Q: What does DFT (r2SCAN) give for MgSc2Ga (P4/mmm) (remark: doubtful: two programs disagree under PBEsol)?
A: The lattice parameter a is 4.559 Å and the unit cell dimension c is 3.923 Å.

Task: estimate the hybrid DFT (HSE06) result for cubic CoCaKH6 (F-43m, no. 216).
Answer: theoretical direct gap E_g,dir 4.380 eV

Task: estimate the hybrid DFT (HSE06) result for monoclinic GaInMg4As2N8 (Pm, no. 6) (lattice fixed to that of Mg4InGaSb2N8).
Answer: theoretical direct gap E_g,dir 2.717 eV

Q: What does hybrid DFT (HSE06) give for tetragonal MoWHfTa (P4mm, no. 99)?
A: The bulk elastic modulus is 200 GPa.

Q: What does BLYP give for tetragonal MoW5 (P4/mmm, no. 123) (lattice fixed to that of Nb5Mo)?
A: The density of states within about 0.2 eV of the Fermi energy is 0.587 states/eV per atom.

Q: What does DFT-PBEsol give for rhombohedral calcium tin oxide (CaSnO3) (R-3, no. 148) (+1% equibiaxial strain in (0001))?
A: The V/N is 13.5 A^3/atom.
In experiments on unstrained CaSnO3 (R-3), the volume is 13.29 Å³/atom (diffraction).

Task: estimate the hybrid DFT (HSE06) result for triclinic ordered Cr4Al0.5In0.5 (P-1, no. 2) (remark: not the ground state; doubtful).
Answer: formation energy per atom 0.94 eV/atom

Task: estimate the MS0 result for stannite HgCu2GeTe4 (I-42m, no. 121).
Answer: formation energy per atom -0.14 eV/atom

Q: What does GFN1-xTB (tight binding) give for GaAl5SbAs5 (P3m1) (-4.5% biaxial strain in the (0001) plane, other dimensions held)?
A: The strain energy per atom is 50.86 meV/atom and the average in-plane stress (tensile positive) is -9.001 GPa.

Q: What does SG4 give for trigonal SnAg2F6 (P-31m, no. 162)?
A: The lowest zone-center optical phonon frequency (negative if imaginary) is 29.05 cm-1.

Q: What does DFT (LDA) give for orthorhombic NiYB2 (Amm2, no. 38)?
A: The V/N is 12.9 A^3/atom.

Task: estimate the DFT-PBEsol result for tetragonal SnPt2Sc (I4/mmm, no. 139).
Answer: c-axis resistivity scaling figure of merit (ρ_0λ) 9.645 10⁻¹⁶ Ω m²